DFT results

Bi2GeTe4, neutral Bi-on-Te antisite defect (next to 3 Ge) in a sheet, under +1% of biaxial strain in its plane, 28-atom cell, from the pure elements
functional: vdW-DF-C09
remark: doubtful: it includes the strain energy of another functional's geometry
formation energy E_f: 0.98 eV

NaLaNi2O4 [Amm2]
functional: DFT (PBE)
a-axis length: 3.752 Å
lattice constant b: 3.636 Å
c-axis length: 15.78 Å
theoretical density: 5.296 g/cm3
⟨d_NN⟩: 1.975 Å
min. internuclear distance: 1.838 Å

monoclinic ordered MoS1.5Te0.5 [Cm], nanosheet, 1 layer
functional: PBE+D3(BJ)
remark: doubtful
ionization potential: 6.00 eV

orthorhombic B4Co3Lu2Ru3 [Cmmm]
functional: DFT (PBEsol)
formation energy from the elements: -0.49 eV atom⁻¹

EuGe2-type strontium digermanide
functional: DFT (PBE)
a-axis length: 4.169 Å
c-axis length: 5.179 Å
expt.: a = 4.104, c = 5.165 Å (experimental value quoted from Evers et al.)

titanium dioxide-II [Pbcn]
functional: revPBE
calculated minimum vertical band gap: 2.677 eV
expt.: TiO2 (anatase, I41/amd): smallest direct gap = 3.5 eV

rutile MgF2 [P42/mnm], (001) surface, 6.2 Å film
functional: DFT (PBE)
calculated energy gap: 6.16 eV
expt.: bulk MgF2 (P42/mnm): band gap = 12.2 eV

orthorhombic IrNiSi2 [Pmn2_1], (1 0 0) surface plane, 6.9 Å film
functional: r2SCAN+rVV10
D(E) averaged from about 0.2 eV below to about 0.2 eV above E_F: 0.486 states/eV per atom

Ti4CN3 [P4/mmm], (110) surface, 8.5 Å film
functional: DFT (PBE)
surface energy σ: 1.30 J/m²

trigonal AlGaNP [P3m1]
functional: SevenNet-l3i5 (machine-learned potential)
volume: 15.1 Å³ per atom

ZrP2 [Pnma], (010) surface, 7.0 Å film
functional: DFT (PBEsol)
remark: doubtful
D(E) averaged from about 0.2 eV below to about 0.2 eV above E_F: 0.287 states/eV per atom

cubic ordered Sc0.25Al0.75N [P-43m]
functional: DFT (PBE)
highest zone-center phonon frequency of the computed cell: 699.3 cm^-1
enthalpy of mixing ΔH_mix from the F-43m end members AlN and ScN: 84.28 meV atom⁻¹

orthorhombic La2Li2Si3 [Cmcm]
functional: DFT (LDA)
remark: doubtful: it includes the strain energy of another functional's geometry
formation energy from the elements: -0.66 eV atom⁻¹

orthorhombic barium monosilicide [Cmcm]
functional: DFT (PBEsol)
volume: 30.3 Å³ per atom
expt.: volume = 30.97 Å³/atom (diffraction)

tantalum trialuminide, thin (100)-oriented layer, about 8 Å thick
functional: DFT (PBEsol)
D(E) averaged from about 0.2 eV below to about 0.2 eV above E_F: 0.523 states/eV per atom

tetragonal Al4Ni [I4/m], (1 1 0) surface plane, 8.6 Å film
functional: MEAM (force field)
surface energy σ: 1.25 J/m²

CaAg [Cmcm], (001) surface, 4.7 Å film
functional: MACE-MPA-0 (machine-learned potential)
surface energy σ: 0.60 J/m²

MgSn3O4 [Pmm2], sheet, 1 layer
functional: hybrid DFT (HSE06)
remark: doubtful
ionization potential: 5.92 eV

cubic Br6Cs2PbSn [Fm-3m]
functional: DFT (r2SCAN)
formation energy from the elements: -1.53 eV atom⁻¹

monoclinic AlCu3In2O6 [C2/m]
functional: MACE-MPA-0 (machine-learned potential)
min. optical phonon freq. at Γ (imag. as negative): 60.10 cm^-1

monoclinic ordered CdS0.75Se0.25 [Cm]
functional: PET-MAD-S 1.6+D3(BJ) (machine-learned potential)
volume: 25.8 Å³ per atom

V2MnCo [P4/mmm], (110) surface, 6.1 Å film
functional: DFT (PBEsol)
calculated energy gap: 0.00 eV

tetragonal molybdenum monoarsenide [I4_1md], (1 1 0) surface plane, 8.2 Å film
functional: PET-OMat-S (machine-learned potential)
surface energy σ: 1.50 J/m²

orthorhombic NbS4W [Pmmn]
functional: PET-MAD-S 1.6 (machine-learned potential)
remark: doubtful: it includes the strain energy of another functional's geometry
formation energy from the elements: -1.08 eV atom⁻¹

Fe2Ni3 [C2/m]
functional: DFT (LDA)
D(E) averaged from about 0.2 eV below to about 0.2 eV above E_F: 0.951 states/eV per atom
spin polarisation near the Fermi level: -60.11 %
maximum spin magnetic moment on a single atom: 2.557 μ_B

monoclinic Si9Sn5 [Cm], Bi dopant on a Sn site (site 3 of 5), 1 in 15
functional: DFT (r2SCAN)
D(E) averaged from about 0.4 eV below to about 0.4 eV above E_F: 0.107 states/eV per atom

trigonal ordered GaSe0.25S0.75 [P3m1], neutral Ga-on-Se antisite defect, 32-atom cell, from the pure elements
functional: PET-OMat-S+D3(BJ) (machine-learned potential)
formation energy E_f: 2.91 eV

tetragonal BaGa2Li2 [I4/mmm], (1 0 0) surface plane, 9.9 Å film
functional: WC
D(E) averaged from about 0.2 eV below to about 0.2 eV above E_F: 0.422 states/eV per atom

tetragonal FeKLaO6Ta [P4mm], N dopant on an O site (site 1 of 4), 16.7% N
functional: WC
remark: not the ground state
D(E) averaged from about 0.4 eV below to about 0.4 eV above E_F: 0.254 states/eV per atom
spin polarisation near the Fermi level: -34.43 %
total spin magnetic moment of the cell: 3.428 μ_B
maximum spin magnetic moment on a single atom: 2.776 μ_B

rhombohedral AuIrSn2Zr2 [R3m], (11-20) surface plane, 4.5 Å film
functional: DFT (PBEsol)
⟨d_NN⟩: 2.624 Å
extent of the slab's atomic coordinates along the surface normal: 2.752 Å
min. internuclear distance: 2.459 Å

trigonal Pb2Se3Sn [P-3m1], (11-20) surface plane, 4.3 Å film
functional: DFT (r2SCAN)
ionization potential: 4.77 eV

CuGaS2 [Pmn21], As substituting for S (next to 1 Cu and 3 Ga), 1 in 16
functional: DFT (LDA)
remark: doubtful
D(E) averaged from about 0.4 eV below to about 0.4 eV above E_F: 0.122 states/eV per atom